DFT results

Calculations on MnSiN₂ (Pna2₁) (alternating spin-up and spin-down (001) planes) with PBEsol yield a calculated lowest direct bandgap of 1.045 eV. Calculations on Ti₃SiC₄ (P4̄3m) with PBEsol yield a calculated lowest direct bandgap of 0.646 eV. With PBE+D3(BJ), we obtain for ordered GaTe₀.₂₅Se₀.₅S₀.₂₅ (R3m) (+3% isotropic strain within the (0001) plane) a calculated lowest direct bandgap of 0.415 eV. With HSE06, we obtain for Sc₂Ge₂Te₅ (P3̄m1) (+1.2% isotropic strain within the (0001) plane) a calculated lowest direct bandgap of 1.051 eV. With LDA, we obtain for Ga₅AlP₆ (Pm) a calculated lowest direct bandgap of 1.492 eV. With GLLB-SC, we obtain for GaN (P6₃/mmc) a calculated lowest direct bandgap of 3.051 eV. Measurements on GaN (P63mc) find a band gap of 3.44 eV (direct). Calculations on GeBi₃SbTe₇ (P3m1) (-3% isotropic strain within the (0001) plane) with rev-vdW-DF2 yield a calculated lowest direct bandgap of 0.495 eV. Calculations on ordered Ge₀.₅Sn₀.₅O₂ (Pmn2₁) with PBE0@PBE yield a calculated lowest direct bandgap of 3.513 eV. Calculations on SnSi4C5 (I-4m2) (+0.75% biaxial strain in the (100) plane) with PBE yield a calculated lowest direct bandgap of 1.187 eV. With HSE06, we obtain for Bi2Sb4Te9 (P-3m1) (-4.5% biaxial strain in the (0001) plane) a calculated lowest direct bandgap of 0.718 eV. Calculations on a sheet of GaTe (+4% uniaxial strain in its plane, at right angles to a shortest lattice vector) with HSE06@PBE yield a calculated lowest direct bandgap of 2.331 eV. Calculations on matlockite PbFCl (P = 6 GPa) with AM05 yield a calculated lowest direct bandgap of 3.479 eV. As measured, PbFCl (P4/nmm) at ambient pressure has a band gap of 5.2 eV (single crystal, reflection spectroscopy).